Computed values

| Formula | Symmetry | System | Functional | Remark | Result | experiment |
|---|---|---|---|---|---|---|
| AuC2K | P4/mmm | - | HSE06 | - | theoretical band gap 2.9 eV | - |
| diniobium nitride | R-3m | - | PBEsol | - | resistivity times mean free path, ρλ (in the basal plane) 9.180 10⁻¹⁶ Ω m²; resistivity times mean free path, ρλ (along c) 7.980 10⁻¹⁶ Ω m² | - |
| NbRu3 | Pm-3m | keeping the NbNi3 lattice | HSE06 | - | theoretical band gap 0.0 eV | unstrained NbRu3 (phase not stated): band gap 0 eV (a metal, no gap) |
| Mg6HfO8 | Fm-3m | - | TASK | doubtful | hole mass (harmonic mean over directions) 2.025 m_e | - |
| AgAlF6Tl2 | Fm-3m | - | PET-MAD-S 1.6 (machine-learned potential) | - | formation energy -2.6 eV per atom | - |
| SeTe5Zn6 | Cm | - | HISS | - | hole mass (harmonic mean over directions) 0.291 m_e | - |
| CdCu2PbS2Te2 | Fmm2 | at a pressure of 2 GPa | r2SCAN+rVV10 | - | volume 25 Å³ per atom | - |
| In4Sb3N | P-43m | - | PBEsol | - | formation energy 0.1 eV per atom | - |
| Ca3Ni2O5 | Immm | - | HSE06 | - | net magnetic moment 0.0 μB per atom | - |
| Ta2VN3 | Ima2 | - | PET-OMat-S (machine-learned potential) | - | bulk modulus 298 GPa | - |
| BaGa2SiZn | I-4m2 | - | HSE06 | doubtful: it includes the strain energy of another functional's geometry | formation energy -0.3 eV per atom | - |
| magnesium hexafluorozirconate | C2/m | - | WC | - | volume 16 Å³ per atom | - |
| Zr3V3C5N | P4/mmm | - | HSE06 | doubtful | volume 11 Å³ per atom | - |
| Ba6ZrO8 | Fm-3m | - | r2SCAN | - | lowest optical phonon at the zone centre (negative if imaginary) 25.75 cm⁻¹; mean lattice thermal conductivity at 300 K 1.952 W/(m K); mean lattice thermal conductivity at 300 K with a single isotope of each element 1.955 W/(m K) | - |
| ILi6O5Sb | F-43m | keeping the Li6PO5I lattice | vdW-DF2 | - | theoretical band gap 2.0 eV | - |
| AlB2-type VB2 | P6/mmm | +3% uniaxial strain along [0001] | PBEsol | - | theoretical band gap 0.0 eV | unstrained VB2 (P6/mmm): band gap 0 eV (a metal, no gap) |
| AlAsBN | R3m | -1% (11-20) biaxial strain | MS2 | - | volume 12 Å³ per atom | - |
| Be3Cd3S2Se4 | P3m1 | - | PBEsol | - | volume 21 Å³ per atom | - |
| Al4IrPt4Rh | C2/m | - | PBEsol+DMFT | - | largest lasting moment of a d shell in the paramagnet 0.016 μB; largest instantaneous moment of a d shell 1.093 μB; mass enhancement of the quasiparticles 1.021 | - |
| CeIn3Pt | I4mm | - | PBEsol | - | largest spin moment on one atom 0.659 μB | - |
| ordered Mg0.4Zn0.6S0.2Te0.8 | R3m | - | HISS | - | volume 29 Å³ per atom | - |
| C4MoV3 | Pmm2 | - | GFN1-xTB (tight binding) | - | lowest optical phonon at the zone centre (negative if imaginary) 78.52 cm⁻¹ | - |
| OTi4 | Pm-3m | - | LDA+U | - | density of states within about 0.4 eV of the Fermi level 0.728 states/eV per atom | - |
| silver copper sulfide | P6_3/mmc | - | PBEsol | - | volume 16 Å³ per atom | AgCuS (Pmc21): volume 17.58 Å³/atom (13 K, diffraction) |
| Ga2MgS3Se | P1 | - | SOGGA | - | hole mass (harmonic mean over directions) 0.584 m_e | - |
| ordered SrLuCuSe0.5S2.5 | Cm | - | PET-OMAD-S (machine-learned potential) | - | volume 21 Å³ per atom | - |
| AgTi4 | I4/mmm | - | LDA | - | density of states within about 0.2 eV of the Fermi level 1.204 states/eV per atom | - |
| wurtzite GaN | P63mc | - | PET-MAD-S 1.6 (machine-learned potential) | - | mean lattice thermal conductivity at 300 K 216.3 W/(m K); lattice thermal conductivity across the c axis at 300 K 215.6 W/(m K); lattice thermal conductivity along the c axis at 300 K 217.8 W/(m K); mean lattice thermal conductivity at 300 K with a single isotope of each element 294.4 W/(m K) | thermal conductivity 2.3 W/(cm K) (wurtzite, 298 K), thermal conductivity 2 W/(cm K) (single crystal, 1e+18 carriers per cm³, in the basal plane, 298 K, n-type, laser flash), thermal conductivity 225 W/(m K) (wurtzite, along c, low defect density, natural isotopes) |
| BeCd2HgTe4 | I-42m | - | PBEsol | doubtful | static dielectric constant 14 | - |
| Mg2CdZnO4 | Cm | - | LDA | - | theoretical smallest direct gap 1.244 eV | - |
| AuCuLiPSe4 | I-4 | [001] axis strained by +1.5%, remaining dimensions unchanged | HSE06 | - | mean distance to the nearest neighbour 2.351 Å; shortest distance from Cu to its first shell of neighbours 2.437 Å; longest distance from Cu to its first shell of neighbours 2.437 Å | - |
| AgAuBaMg2 | I4mm | - | LDA | - | density of states within about 0.2 eV of the Fermi level 0.492 states/eV per atom | - |